First-principles data

Li2AgP (P63/mmc) was studied in r²SCAN, where its a-axis lattice constant equals 4.331 angstrom, its unit-cell parameter c equals 7.610 angstrom, its mass per unit volume equals 4.103 g/cm3, its average nearest-neighbor distance equals 2.516 angstrom, its minimum first-shell distance around Ag equals 2.500 angstrom and its maximum first-shell bond length around silver equals 2.806 angstrom.
Within revTPSS, Mg4SSe3 (R3m) is found to have an E_form of -1.35 eV per atom.
rock-salt NbC (Fm-3m) (-1.5% (111) biaxial strain) was studied in r²SCAN, where its mean atomic volume equals 11.0 Å³/atom. Measurements on unstrained NbC (Fm-3m) find a volume of 11.16 Å³/atom (diffraction).
Bi2Pd (I4/mmm) was studied in LDA, where its mean atomic volume equals 23.9 Å³/atom. Experiment gives it a volume of 24.46 Å³/atom (diffraction).
Ba3ZrTi2O9 (Pmm2) was studied in SevenNet-0 (machine-learned potential), where its mean atomic volume equals 14.2 Å³/atom.
rhombohedral Ni3S2 was studied in PET-OMat-S (machine-learned potential), where its mean atomic volume equals 13.4 Å³/atom. When it is measured, the volume is 13.60 Å³/atom (diffraction).
Ga4Al3As7 (R3m) was studied in PET-OMat-S (machine-learned potential), where its lowest zone-center optical phonon frequency (negative if imaginary) equals 34.01 1/cm.
Within PW91, an atomically thin sheet of TiSe2 is found to have a DOS within ~0.2 eV of E_F of 0.273 states/eV per atom.
Within r²SCAN, LaYAl2O6 (Imm2) is found to have a mean atomic volume of 10.6 Å³/atom.
B2 RuAl (-1% (111) biaxial strain) was studied in GGA-PBEsol, where its DOS within ~0.2 eV of E_F equals 0.763 states/eV per atom, its mean Fermi velocity ⟨v_F⟩ equals 5.744 10⁵ m/s, its E_strain equals 3.707 meV per atom and its average in-plane stress (tensile positive) equals -4.621 GPa.
Within PBE+D3(BJ), SnReS3Se (P3m1) (-0.75% (0001) biaxial strain) is found to have a DOS within ~0.4 eV of E_F of 0.438 states/eV per atom, an E_strain of 1.509 meV per atom and an average in-plane stress (tensile positive) of -1.589 GPa.
Co2CO (P-6m2) (same cell size and shape as Cr2CO) was studied in GGA-PBE, where its magnetic moment equals 0.53 μB per atom.
Within AM05, PNbSe4 (Cmmm) is found to have a mean atomic volume of 22.6 Å³/atom.
AlBNP (P3m1) (-2% (0001) biaxial strain) was studied in GGA-PBEsol, where its strain perpendicular to the (0001) plane equals 0.617 %.
Within PET-OMat-S (machine-learned potential), ThRu2 (Fd-3m) is found to have a mean atomic volume of 18.8 Å³/atom. In the lab, it shows a volume of 18.67 Å³/atom (diffraction).
Li2SnTeO6 (R3) was studied in revTPSS, where its m_h* (harmonic average over directions) equals 2.414 m₀.
Within GGA-PBEsol, chalcopyrite ZnSnSb2 (-1.2% (001) biaxial strain) is found to have a strain perpendicular to the (001) plane of 1.225 %.
Within GGA-PBE, YLuO3 (P3m1) is found to have an E_form of -3.55 eV per atom.
wurtzite SiC was studied in GGA-PBEsol (remark: without LO-TO splitting), where its ω_max(Γ) equals 824 1/cm. As measured, SiC (3-layer polytype, F-43m) has a highest zone-centre phonon of 795 cm⁻¹ (Raman).
CGeSi (Imma) was studied in WC, where its calculated bandgap energy equals 0.00 eV.
CsTiOSe (Pmm2) was studied in GGA-PBE, where its DOS within ~0.2 eV of E_F equals 0.490 states/eV per atom, its mean Fermi velocity ⟨v_F⟩ equals 2.216 10⁵ m/s, its spin polarization ratio near the Fermi energy equals 66.46 % and its maximum spin magnetic moment on a single atom equals 0.968 μ_B.
CsYTi2O6 (P4/mmm) (at 10 GPa) was studied in GGA-PBE, where its a-axis lattice constant equals 3.915 angstrom, its unit-cell parameter c equals 7.696 angstrom, its mass per unit volume equals 5.820 g/cm3, its average nearest-neighbor distance equals 2.085 angstrom, its minimum first-shell distance around O equals 1.892 angstrom and its maximum first-shell bond length around oxygen equals 1.977 angstrom.
Within r²SCAN, GaAl2N3 (C222) is found to have an a-axis lattice constant of 4.415 angstrom, a b of 13.24 angstrom, a unit-cell parameter c of 4.409 angstrom, a mass per unit volume of 4.270 g/cm3, an average nearest-neighbor distance of 1.900 angstrom and a minimum first-shell distance around N of 1.887 angstrom.
Sn (Fd-3m) (at 8 GPa) was studied in r²SCAN, where its mean atomic volume equals 30.9 Å³/atom. When Sn (Fd-3m) at ambient pressure is measured, the volume is 34.19 Å³/atom (diffraction).